DFT results

## Mn3 O8 Si1 in P2
r2SCAN+U results
largest site-resolved magnetic moment: 2.55 Bohr magnetons
net magnetization: 0.00 T
magnetic energy difference ΔE = E$_{other}$ − E$_{FM}$ (lowest-energy other order): -18 meV per magnetic atom

## F6 Mn1 Ni1 in C2/m
r2SCAN+U results
energy difference ΔE = E(AFM) − E(FM) with both states in the same structure: 7.6 meV per magnetic atom
change in E$_{AFM}$ − E$_{FM}$ per 1% volume expansion: 0.88 meV per magnetic atom
volume change on going from antiparallel to parallel spin order: 0.59 %
ferromagnetic moment size normalised to that in the antiparallel configuration: 1.01
absolute value of the change in E(↑↓) − E(↑↑) for a volume expansion of 1%: 0.88 meV per magnetic atom
magnitude of the critical volume strain for the energy crossover of the two magnetic orderings: 7.5 %

## As1 Ba3 I3 in P2$_1$/m
r2SCAN+rVV10 results
crystal density: 4.49 g/cc
decomposition energy ΔE$_d$ (compound minus competing phases): 32 meV per atom
cohesive energy (E$_{coh}$): 3.88 eV/atom

## Chevrel-phase GdMo$_6$S$_8$
DFT (r2SCAN) results
average volume per atom: 18 Å3/atom

## Ba1 Br3 Tl1 in Pnma
DFT (r2SCAN) results
crystal density: 5.22 g/cc
decomposition energy ΔE$_d$ (compound minus competing phases): 23 meV per atom
cohesive energy (E$_{coh}$): 3.52 eV/atom

## As1 Fe1 Mn1 in P4/nmm
DFT-PBE results
crystal density: 7.63 g/cc
decomposition energy ΔE$_d$ (compound minus competing phases): 20 meV per atom
cohesive energy (E$_{coh}$): 4.09 eV/atom
density of states at the Fermi level: 0.35 per eV per atom

## Al2 F2 O4 Si1 in Pnma
DFT (r2SCAN) results
electronic contribution to the dielectric constant from r2SCAN: 2.58

## nickel pyrophosphate in P-31m
DFT (r2SCAN) results
average volume per atom: 12 Å3/atom
experiment: Ni2P2O7 (P21/c): volume = 10.71 Å³/atom (diffraction)

## Pt1 Se1 in P4$_2$/mmc
r2SCAN with spin-orbit coupling results
r2SCAN spin splitting at the valence band maximum: 0.000 meV
Rashba parameter at the VBM (r2SCAN): 0.00 eV Å
spin splitting at the bottom of the conduction band with the r2SCAN meta-GGA: 0.000 meV
Rashba coupling strength α$_R$ at the bottom of the conduction band in r2SCAN: 0.00 eV Å
r2SCAN VBM valley splitting: 0.000 meV

## Al1 O2 Tl1 in P2$_1$3
hybrid DFT (HSE06) results
net magnetic moment μ: 0.0 μ_B/atom

## Sr2FeNpO6 in P21/c
r2SCAN+U results
crystal density: 6.79 g/cc
decomposition energy ΔE$_d$ (compound minus competing phases): -9 meV per atom

## LaSnSbO6 in P312
DFT (r2SCAN) results
crystal density: 6.13 g/cc
decomposition energy ΔE$_d$ (compound minus competing phases): -8 meV per atom
cohesive energy (E$_{coh}$): 5.33 eV/atom

## Ba3 Bi2 O6 in I4/mmm
G₀W₀@HSE06 results
smallest direct quasiparticle gap from G0W0 on top of HSE06: 2.30 eV
minimum direct gap minus fundamental gap (G0W0 on HSE06): 0.63 eV

## α-zinc metaphosphate
DFT (r2SCAN) results
ΔH$_f$: -2.2 eV/atom
experiment: ZnP2O6 (phase not stated): formation enthalpy = -497.9 kcal/mol (single crystal, 298.15 K)

## CuCo2InTe4 in I-42m
hybrid DFT (HSE06) results
calculated smallest valence-to-conduction band separation at the same k-point: 2.09 eV

## Rb2CoPdF6 in Fm-3m, transition: Curie
PBE+U linear response, mean field results
mean-field Curie temperature from linear-response theory: 446 K

## La1 Pd1 Tl1 in P-62m
DFT (r2SCAN) results
net magnetic moment μ: 0.0 μ_B/atom

## tetragonal lanthanum oxychloride in P4/nmm
r2SCAN+D4 results
ΔH$_f$: -3.6 eV/atom
experiment: formation enthalpy = -1028 kJ/mol, or -3.551 eV/atom (powder, 298 K, oxide melt drop solution calorimetry)

## Sc2Hf3Pt3C in P63/mcm
DFT (r2SCAN) results
ΔH$_f$: -1.1 eV/atom

## EuPO3 in P312
hybrid DFT (HSE06) results
calculated band gap: 3.1 eV

## Ca1 H2 Pd1 in Cmcm
DFT (r2SCAN) results
crystal density: 4.70 g/cc
decomposition energy ΔE$_d$ (compound minus competing phases): 97 meV per atom
cohesive energy (E$_{coh}$): 3.24 eV/atom
density of states at the Fermi level: 0.05 per eV per atom

## CuTeI in P4122
r2SCAN+rVV10 results
calculated band gap: 1.0 eV
experiment: CuTeI (I41/amd): optical gap = 1.4 eV (single crystal, 298 K, spectral reflectance)

## CuSnO3 in P-1
DFT (r2SCAN) results
ΔH$_f$: -1.3 eV/atom

## titanium(III) oxyfluoride in C2/m
DFT (r2SCAN) results
average volume per atom: 11 Å3/atom